| formula | symmetry | theory | remark | result | expt. |
|---|---|---|---|---|---|
| potassium hafnium selenide (KHf2Se4) | #63 | r²SCAN+rVV10 | - | largest atomic moment 0.12 μB; magnetisation 0.03 T; size of the spin polarisation at Fermi level 57 % | - |
| iron chromium molybdenum oxide (Fe7CrMo12O48) | #1 | r²SCAN+U | the magnetic order is undecided | largest atomic moment 4.03 μB; magnetisation 0.02 T; lead of parallel spins over the best other order -8 meV per magnetic atom | - |
| MnTe2 | P-3m1 | r²SCAN+rVV10 | - | largest atomic moment 3.68 μB; magnetisation 0.46 T; size of the spin polarisation at Fermi level 68 %; lead of parallel spins over the best other order 72 meV per magnetic atom | MnTe2 (Pa-3): ordered moment 4.28 μB (for Mn, at 4 K) |
| cobalt copper germanide (CoCu49Ge6) | #25 | r2SCAN | the magnetic order is undecided | largest atomic moment 1.03 μB; magnetisation 0.02 T; size of the spin polarisation at Fermi level 6 % | - |
| Ni2NbBO6 | #62 | r²SCAN+U | - | largest atomic moment 1.69 μB; magnetisation 0.00 T; lead of parallel spins over the best other order -2 meV per magnetic atom | - |
| lithium molybdenum indium phosphide (LiMoIn26P26) | #216 | r²SCAN+rVV10 | - | largest atomic moment 3.46 μB; magnetisation 0.04 T; lead of parallel spins over the best other order 15 meV per magnetic atom | - |
| europium hafnium nitride (Eu2Hf7N11) | #12 | r2SCAN | the magnetic order is undecided | largest atomic moment 6.26 μB; magnetisation 0.58 T; size of the spin polarisation at Fermi level 94 %; lead of parallel spins over the best other order 0.0 meV per magnetic atom | - |
| chromium titanium nitride (CrTi2N3) | #129 | r2SCAN | - | largest atomic moment 2.27 μB; magnetisation 0.00 T; size of the spin polarisation at Fermi level 0.00 %; lead of parallel spins over the best other order -48 meV per magnetic atom | - |